Computed values

Compound; Space group; System; Theory; Remark; Result; lab value
NaCl-type lanthanum monosulfide; -; -; DFT-LDA; -; "C44 22.84 GPa; isotropic Poisson ratio (VRH) 0.299; longitudinal wave velocity of the polycrystalline aggregate 5.134 km s⁻¹; v_t (polycrystal) 2.749 km s⁻¹; Debye characteristic temperature from elastic data 316.9 K"; Debye temperature = 276 K (calorimetric, low-temperature specific heat)
Rb2KVO8; I-42m; -; MACE-MPA-0 (machine-learned potential); -; "C44 12.36 GPa; isotropic Poisson ratio (VRH) 0.331; longitudinal wave velocity of the polycrystalline aggregate 3.934 km s⁻¹; v_t (polycrystal) 1.977 km s⁻¹; Debye characteristic temperature from elastic data 259.1 K"; -
titanium dioxide; P42/mnm; on the lattice of SnO2; PET-OMat-S (machine-learned potential); -; "C44 75.36 GPa; isotropic Poisson ratio (VRH) 0.160; longitudinal wave velocity of the polycrystalline aggregate 6.957 km s⁻¹; v_t (polycrystal) 4.426 km s⁻¹; Debye characteristic temperature from elastic data 622.1 K"; "unstrained TiO2 (P42/mnm): Poisson's ratio = 0.28 (296 K, purity 99.6%, sample density 4.01 g/cm3); unstrained TiO2 (rutile, P42/mnm): C44 = 125 GPa (single crystal, 293 K), longitudinal speed of sound = 9.21 km/s, transverse speed of sound = 5.138 km/s (single crystal, 298 K, Hill average from single-crystal constants, ultrasonic pulse), Debye temperature = 781 K (from elastic constants, averaged acoustic velocities)"
Ni3CoFe4; P4mm; -; MEAM (force field); -; "C44 82.33 GPa; isotropic Poisson ratio (VRH) 0.353; longitudinal wave velocity of the polycrystalline aggregate 5.593 km s⁻¹; v_t (polycrystal) 2.664 km s⁻¹; Debye characteristic temperature from elastic data 395.8 K"; -
rock-salt VC; Fm-3m; -; DFT (PBEsol); -; "C44 203.0 GPa; isotropic Poisson ratio (VRH) 0.214; longitudinal wave velocity of the polycrystalline aggregate 10.34 km s⁻¹; v_t (polycrystal) 6.234 km s⁻¹; Debye characteristic temperature from elastic data 996.5 K"; Poisson's ratio = 0.22 (cubic)
dirhodium phosphide; Fm-3m; on the lattice of Rh2As; DFT (PBEsol); -; "C44 31.06 GPa; isotropic Poisson ratio (VRH) 0.319; longitudinal wave velocity of the polycrystalline aggregate 5.161 km s⁻¹; v_t (polycrystal) 2.661 km s⁻¹; Debye characteristic temperature from elastic data 357.0 K"; -
Pt2PdCo3; P3m1; -; EAM (force field); -; "C44 60.98 GPa; isotropic Poisson ratio (VRH) 0.358; longitudinal wave velocity of the polycrystalline aggregate 4.600 km s⁻¹; v_t (polycrystal) 2.163 km s⁻¹; Debye characteristic temperature from elastic data 306.8 K"; -
Cd2HgS2Se; P3m1; -; Stillinger-Weber (force field); -; "C44 29.15 GPa; isotropic Poisson ratio (VRH) 0.276; longitudinal wave velocity of the polycrystalline aggregate 4.119 km s⁻¹; v_t (polycrystal) 2.291 km s⁻¹; Debye characteristic temperature from elastic data 256.9 K"; -
lithium aluminum disulfide; R3m; -; PET-OMat-S (machine-learned potential); -; C44 13.32 GPa; -
AlLaS3; I-4m2; on the lattice of LaAlSe3; DFT (PBEsol); doubtful; C44 11.67 GPa; -
AlIn4Sb5; R3m; -; PET-OMat-S (machine-learned potential); -; "C44 15.67 GPa; isotropic Poisson ratio (VRH) 0.312; Vickers hardness H_V from an empirical formula 2.675 GPa; longitudinal wave velocity of the polycrystalline aggregate 3.544 km s⁻¹; v_t (polycrystal) 1.852 km s⁻¹; Debye characteristic temperature from elastic data 188.2 K"; -
SrRuO2S; P4/mmm; -; MACE-MPA-0 (machine-learned potential); -; "C44 14.78 GPa; isotropic Poisson ratio (VRH) 0.386"; -
Nb3TaN4; P3m1; -; PET-OMAD-S (machine-learned potential); -; C44 32.68 GPa; -
Sn2CdMgO6; R3; -; MACE-MPA-0 (machine-learned potential); -; "C44 42.42 GPa; isotropic Poisson ratio (VRH) 0.316; longitudinal wave velocity of the polycrystalline aggregate 5.794 km s⁻¹; v_t (polycrystal) 3.009 km s⁻¹; Debye characteristic temperature from elastic data 431.8 K"; -
Zn3CdMgSe5; R3m; -; PET-OMat-S (machine-learned potential); -; C44 18.40 GPa; -
CuAu-ordered InGaSb2; P-4m2; -; PET-OMat-S (machine-learned potential); -; "C44 28.13 GPa; isotropic Poisson ratio (VRH) 0.271; Vickers hardness H_V from an empirical formula 3.178 GPa; longitudinal wave velocity of the polycrystalline aggregate 3.538 km s⁻¹; v_t (polycrystal) 1.984 km s⁻¹; Debye characteristic temperature from elastic data 204.4 K"; -
Mo2NbN3; P-3m1; -; MACE-MPA-0 (machine-learned potential); -; "C44 165.3 GPa; isotropic Poisson ratio (VRH) 0.292; longitudinal wave velocity of the polycrystalline aggregate 8.429 km s⁻¹; v_t (polycrystal) 4.567 km s⁻¹; Debye characteristic temperature from elastic data 697.4 K"; -
WMoAl10; P312; -; EAM (force field); -; C44 14.68 GPa; -
TiSnPb2O6; P4/mmm; -; SevenNet-l3i5 (machine-learned potential); -; C44 72.40 GPa; -
ZnHgSeTe; R3m; -; SevenNet-l3i5+D3(BJ) (machine-learned potential); -; "C44 10.64 GPa; isotropic Poisson ratio (VRH) 0.370; longitudinal wave velocity of the polycrystalline aggregate 3.116 km s⁻¹; v_t (polycrystal) 1.416 km s⁻¹; Debye characteristic temperature from elastic data 155.3 K"; -
Ni8CoFe2Mn; P4/mmm; -; MEAM (force field); -; C44 102.8 GPa; -
ScLaB2Te6; R-3; -; MACE-MPA-0 (machine-learned potential); doubtful: it relaxed to a cell whose proportions differ from the given one's by over 8%; "C44 11.81 GPa; isotropic Poisson ratio (VRH) 0.301; longitudinal wave velocity of the polycrystalline aggregate 2.826 km s⁻¹; v_t (polycrystal) 1.506 km s⁻¹; Debye characteristic temperature from elastic data 156.4 K"; -
AgCd; Pm-3m; -; DFT (PBEsol); -; C44 63.82 GPa; -
tin carbide; R-3m; -; PET-OMat-S (machine-learned potential); -; C44 37.04 GPa; -